Simulation summary

Q: What does PBEsol give for SrLiCu2 (No. 166)?
A: The volume is 21 Å³ per atom.

Q: What does PBEsol give for Ca2SnO4 (Pbam) (-1.5% biaxial strain in the (001) plane)?
A: The volume is 13 Å³ per atom.
When unstrained Ca2SnO4 (Pbam) is measured, the volume is 13.02 Å³/atom (diffraction).

Q: What does PET-OMAD-S (machine-learned potential) give for RuZr (No. 166)?
A: The volume is 17 Å³ per atom.
In experiments on RuZr (Pm-3m), the volume is 17.21 Å³/atom (diffraction).

Q: What does MS0 give for HfAuIn (No. 216) (+2% equibiaxial strain in (001))?
A: The volume is 22 Å³ per atom.

Q: What does LAK give for LuRuSn (No. 129)?
A: The volume is 23 Å³ per atom.

Task: estimate the r2SCAN result for MgSnP2 (I-42d).
Answer: volume 25 Å³ per atom

Task: estimate the PBEsol result for Si2ZrTiO8 (No. 35).
Answer: volume 10 Å³ per atom

Q: What does PET-OMAD-S (machine-learned potential) give for HfPd2Te6 (No. 148)?
A: The volume is 26 Å³ per atom.

Q: What does AM05 give for ZrLiSi (No. 187)?
A: The volume is 16 Å³ per atom.

Task: estimate the r2SCAN result for Cr2AlB2 (No. 65).
Answer: volume 9 Å³ per atom

Q: What does PBEsol give for BaPb3O4 (No. 107) (remark: doubtful: it relaxed to a cell whose proportions differ from the given one's by over 8%)?
A: The volume is 20 Å³ per atom.

Task: estimate the SevenNet-0 (machine-learned potential) result for InGa3P3Sb (No. 156).
Answer: volume 24 Å³ per atom